Simulation summary

At the revPBE+D3(BJ) level, the rhombohedral LaLuCO(11$\bar{2}$0) surface (R3m) (7.1 Å thick) shows an E$_{vac}$ − E$_{VBM}$ of 2.38 eV.
According to GGA-PBEsol, the trigonal Pb$_3$STe$_2$(10$\bar{1}$0) surface (P$\bar{3}$m1) (7.8 Å thick) has an E$_{vac}$ − E$_{VBM}$ of 4.69 eV.
At the GGA-PBE level, the (101) surface of tetragonal TlSe (I4/mcm) (10.8 Å film) shows an E$_{vac}$ − E$_{VBM}$ of 4.87 eV.
At the r²SCAN+D3(BJ) level, the cubic boron monophosphide(110) surface (16.0 Å thick) shows an E$_{vac}$ − E$_{VBM}$ of 5.68 eV.
According to GGA-PBE, the (11-20) surface of ZnSiN2 (R3m) (6.1 Å film) has an E$_{vac}$ − E$_{VBM}$ of 5.63 eV.
At the LDA level, the (001) face of orthorhombic GeTe (germanium monotelluride) (Pnma) (8.5 Å thick) shows an E$_{vac}$ − E$_{VBM}$ of 4.78 eV.
According to GGA-PBE, the (010) surface of Sc3InN4 (P21/m) (8.1 Å film) has an E$_{vac}$ − E$_{VBM}$ of 3.77 eV.
According to HSE06@PBE, an ultrathin sheet of α-germanium monoselenide (Pnma) (layer count 2) has an E$_{vac}$ − E$_{VBM}$ of 4.77 eV. In experiments on GeSe (orthorhombic (GeS-type, Pnma)), the ionisation energy is 5.47 eV (photoemission).
According to HSE06@PBE, an ultrathin sheet of monoclinic ordered Hf$_{0.5}$Zr$_{0.5}$SSe (C2/m) (1-layer slab) has an E$_{vac}$ − E$_{VBM}$ of 6.20 eV.
At the LDA level, a sheet of 1T-PtSe2 (P-3m1) (1 layer) shows an E$_{vac}$ − E$_{VBM}$ of 5.88 eV.
According to r²SCAN+rVV10, an ultrathin sheet of hexagonal molybdenum(IV) telluride (layer count 2) has an E$_{vac}$ − E$_{VBM}$ of 5.04 eV. When MoTe2 (P63/mmc) is measured, the ionisation energy is 4.9 eV ((0001) face, photoemission).
According to r²SCAN+rVV10, a sheet of InSbSTe2 (R3m) (1 layer) (remark: doubtful) has an E$_{vac}$ − E$_{VBM}$ of 5.64 eV.
According to GGA-PBE, the trigonal Sc$_2$AlN$_3$(10$\bar{1}$0) surface (P$\bar{3}$m1) (5.4 Å thick) has an E$_{vac}$ − E$_{VBM}$ of 4.93 eV.
According to GGA-PBEsol, the (11$\bar{2}$0) face of rhombohedral CuInO$_2$ (copper indium oxide) (R3m) (5.2 Å thick) has an E$_{vac}$ − E$_{VBM}$ of 4.61 eV.
According to PBE0@PBE, the (100) surface of Ga4AlP5 (Imm2) (5.8 Å film) has an E$_{vac}$ − E$_{VBM}$ of 6.27 eV.
At the GGA-PBE level, the monoclinic ordered In$_{0.6}$Ga$_{0.4}$As(010) surface (Cm) (4.2 Å thick) shows an E$_{vac}$ − E$_{VBM}$ of 5.15 eV.